Computed values

Compound; Space group; System; experiment; Theory; Result
Na2CdS2; Ibam; -; -; r2SCANh; total magnetic moment per atom 0.00 Bohr magnetons per atom
CuSi4P3; Amm2; -; -; r2SCAN meta-GGA; volume per atom 18.4 Å³ per atom
CaTl2Pb2; C2/m; -; -; r2SCAN+rVV10; total magnetic moment per atom 0.00 Bohr magnetons per atom
BaAlH3; P21/m; -; -; r2SCAN meta-GGA; volume per atom 16.0 Å³ per atom
MgBe2H6; F222; -; -; HSE06 hybrid DFT; calculated smallest valence-to-conduction band separation at the same k-point 6.42 eV
Ra3CoO5; I4/mcm; -; -; r2SCAN+U; density 8.10 g/cm3
Na2PuF6; P-3; -; -; HSE06 hybrid DFT; volume per atom 12.9 Å³ per atom
SrBe2F6; C2; -; -; r2SCAN meta-GGA; total magnetic moment per atom 0.00 Bohr magnetons per atom
ZrIrB; Pmma; -; -; r2SCAN meta-GGA; volume per atom 13.5 Å³ per atom
Na2PtO2; Immm; -; -; HSE06 hybrid DFT; calculated smallest valence-to-conduction band separation at the same k-point 3.58 eV
LaNiCu3Zn; P-6m2; -; -; r2SCAN meta-GGA; "modulus of rigidity 32.7 GPa; elastic modulus 89 GPa"
CoFeSe4; P2/m; no spin; -; r2SCAN meta-GGA; ΔH_f -0.27 eV atom⁻¹
caesium perchlorate (CsClO4); P21/m; -; -; r2SCAN+rVV10; calculated smallest valence-to-conduction band separation at the same k-point 6.62 eV
SrSO4·2H2O; C2/c; -; -; r2SCAN+rVV10; total magnetic moment per atom 0.00 Bohr magnetons per atom
NbIrSb; F-43m; -; -; GGA-PBE; "maximum local moment m_max 0.24 μ_B; μ_0M_s 0.07 T; absolute value of the spin polarization at E_F 12 %; magnetic energy difference ΔE = E_other − E_FM (lowest-energy other order) 2 meV per magnetic atom"
KNa3U4O12; Im-3; -; -; r2SCAN+U; volume per atom 14.6 Å³ per atom
Sr4Co3O9; P1; -; -; the learned potential PET-OMATPES, at its own relaxed structure and not DFT's; "mean atomic volume of the MLFF-optimized structure 12.76 Å³ per atom; MLFF-predicted E_form after MLFF relaxation -2.188 eV atom⁻¹; energy relative to competing phases from a machine-learning potential at its own optimized geometries -3 meV/atom"
RbBeAuS2; Cccm; -; -; HSEsol; calculated bandgap energy 1.88 eV
LiGe3SbTe5; R3m; -; -; r2SCAN+rVV10; ΔH_f -0.22 eV atom⁻¹
LiSrC2N; P1; -; -; r2SCAN meta-GGA; "density 3.03 g/cm3; energy above the convex hull of competing phases 3 meV/atom; cohesion energy 5.14 eV atom⁻¹"
Sc5NiSi4; C2/c; -; -; GGA-PBE; "density 3.63 g/cm3; energy above the convex hull of competing phases 67 meV/atom; cohesion energy 5.12 eV atom⁻¹; density of states at the Fermi level 0.79 per eV per atom"
scheelite-type lutetium(III) phosphate; -; -; -; r2SCAN meta-GGA; r2SCAN high-frequency relative permittivity 3.46
stumpflite (PtSb); -; -; formation enthalpy = -105 kJ/mol (298.15 K, direct synthesis calorimetry); the RPA on formation and cohesion (on PBEsol's orbitals); RPA formation energy -0.41 eV atom⁻¹
double perovskite Ba2MgUO6; -; -; -; r2SCAN meta-GGA; volume per atom 14.8 Å³ per atom